Calculated properties

Task: estimate the DFT-PBE result for Cd4SnS3Te2 (I4mm).
Answer: atomic volume 25 A^3/atom

Task: estimate the optB88-vdW result for rhombohedral Al4C3 ([0001] axis strained uniaxially by +1%).
Answer: calculated minimum vertical band gap 2.120 eV

Q: What does DFT-PBEsol give for Al3As2Sb (Cm)?
A: The calculated E_gap is 1.0 eV.

Task: estimate the DFT (LDA) result for NaGaSiO4 (#24) (at 3 GPa).
Answer: orientationally averaged effective hole mass (harmonic average) 3.211 m_e

Task: estimate the DFT-PBEsol result for MgSnO3 (Pm-3m).
Answer: atomic volume 13 A^3/atom

Q: What does DFT-PBEsol give for SO2 (#92)?
A: The highest Gamma-point phonon wavenumber of the calculated cell is 1233 cm^-1.

Task: estimate the AM05 result for LiCaPb (#187).
Answer: D(E) averaged from about 0.2 eV below to about 0.2 eV above EF 0.400 states/eV per atom

Task: estimate the DFT (LDA) result for a 2D form of ordered AlTe0.5Se0.5 (remark: doubtful).
Answer: electron affinity 3.9 eV

Q: What does DFT-PBEsol give for Cd3STe2 (P3m1)?
A: The atomic volume is 31 A^3/atom.

Task: estimate the optB86b-vdW result for ScCu (#221) (at the lattice parameters of ScAg).
Answer: D(E) averaged from about 0.2 eV below to about 0.2 eV above EF 0.797 states/eV per atom and mean Fermi velocity ⟨vF⟩ 4.304 10⁵ m/s

Q: What does optB88-vdW give for AlB2-type TaB2 (#191) (remark: doubtful: it includes the strain energy of another functional's geometry)?
A: The formation enthalpy is -0.6 eV per atom.
As measured, TaB2 (P6/mmm) has a formation enthalpy of -52 kcal/mol (hexagonal).

Task: estimate the DFT-PBE result for ZnSiN2 (P3m1).
Answer: orientationally averaged effective hole mass (harmonic average) 0.582 m_e, Voigt–Reuss–Hill shear modulus 91.43 GPa, Hill Young's modulus EH 231.8 GPa, C11 299.4 GPa and C12 113.1 GPa

Task: estimate the DFT-PBEsol result for Sn2Ge2SeS (#99) (remark: doubtful: it includes the strain energy of another functional's geometry).
Answer: formation enthalpy -0.1 eV per atom

Task: estimate the Tersoff (force field) result for a 2D form of C (in-plane strain: -3%, biaxial).
Answer: energy relative to the unstrained structure 62.26 meV atom⁻¹ and mean in-plane 2D stress (positive = tensile) -13.28 N/m

Q: What does DFT-PBEsol give for Ga-I (remark: doubtful)?
A: The b-axis lattice constant is 7.646 Å.
Measurements on it find a = 4.523, b = 7.661, c = 4.524 Å (diffraction, on the paper's own axes).

Task: estimate the DFT (r2SCAN) result for Ta6Mo (#12) ([010] axis strained uniaxially by +3%).
Answer: D(E) averaged from about 0.2 eV below to about 0.2 eV above EF 1.079 states/eV per atom, energy relative to the unstrained structure 7.694 meV atom⁻¹ and uniaxial stress (+ tensile, − compressive) 4.940 GPa

Q: What does DFT (r2SCAN) give for TaGeC2 (#156) (P3m1 configuration, 38% heteroatomic pairs)?
A: The atomic volume is 13 A^3/atom.

Q: What does DFT-PBEsol give for Ta3SbS10 (#99)?
A: The D(E) averaged from about 0.4 eV below to about 0.4 eV above EF is 0.283 states/eV per atom.

Task: estimate the DFT-PBEsol result for Li2MgPb (#225) (remark: without LO-TO splitting).
Answer: highest phonon wavenumber at q = 0 (without LO–TO splitting) 321 cm^-1

Task: estimate the DFT-PBEsol result for BaHfSi3O9 (#188) (+1.6% (0001) biaxial strain, out-of-plane dimension fixed).
Answer: energy relative to the unstrained structure 4.579 meV atom⁻¹ and mean biaxial stress (tension positive) 3.530 GPa

Task: estimate the DFT (LDA) result for Au3Ag4In5 (#156) (remark: doubtful: it includes the strain energy of another functional's geometry).
Answer: formation enthalpy 0.0 eV per atom

Task: estimate the MACE-MPA-0 (machine-learned potential) result for Ca3ZnO4 (#44).
Answer: softest optical mode frequency at q = 0 (negative if unstable) -87.22 cm^-1

Task: estimate the DFT-PBE result for tetragonal Ta5Si3.
Answer: cell length a 6.554 Å, c-axis lattice parameter 11.93 Å, D_calc 12.81 g/cm^3, ⟨dNN⟩ 2.571 Å, shortest Ta–X distance (X in the first shell) 2.570 Å and longest Ta bond length in the first coordination shell 3.214 Å
As measured, Ta5Si3 (I4/mcm) has a = 9.88, c = 5.06 Å (β, W5Si3 type) and a density of 13.3 g/cm³ (β, Si3W5 type).

Task: estimate the PBE0@PBE result for LaYHf2O7 (#74) ((100) biaxial strain, ε = +0.5%).
Answer: calculated E_gap 6.2 eV

Task: estimate the PET-OMAD-S (machine-learned potential) result for AlB2-type TiB2.
Answer: softest optical mode frequency at q = 0 (negative if unstable) 503.1 cm^-1

Task: estimate the DFT (r2SCAN) result for BaMgF2Br2 (#8) (at the lattice parameters of BaMgF2Cl2) (remark: doubtful).
Answer: orientationally averaged effective hole mass (harmonic average) 1.132 m_e

Task: estimate the DFT-PBEsol result for GaHfP2F (#187).
Answer: atomic volume 19 A^3/atom

Q: What does PET-OMAD-S (machine-learned potential) give for In2Ga2As3Sb (#8) ((001) biaxial strain, ε = -3%)?
A: The energy relative to the unstrained structure is 13.22 meV atom⁻¹ and the mean biaxial stress (tension positive) is -2.683 GPa.

Task: estimate the DFT-PBEsol result for TiWCo4 (#216).
Answer: magnetic moment 0.2 μB/atom

Task: estimate the DFT-PBEsol result for Ag2WO4 (#227) (at the lattice parameters of Na2WO4).
Answer: softest optical mode frequency at q = 0 (negative if unstable) 32.73 cm^-1

Task: estimate the PET-OMAD-S (machine-learned potential) result for NaZnP (P4/nmm) (-1.5% uniaxial strain along [001]).
Answer: energy relative to the unstrained structure 0.843 meV atom⁻¹ and uniaxial stress (+ tensile, − compressive) -1.028 GPa

Q: What does DFT-PBE give for Zn2As2O7 (#12) ((010) biaxial strain, ε = -1.2%)?
A: The orientationally averaged effective hole mass (harmonic average) is 1.711 m_e, the energy relative to the unstrained structure is 1.726 meV atom⁻¹ and the mean biaxial stress (tension positive) is -1.675 GPa.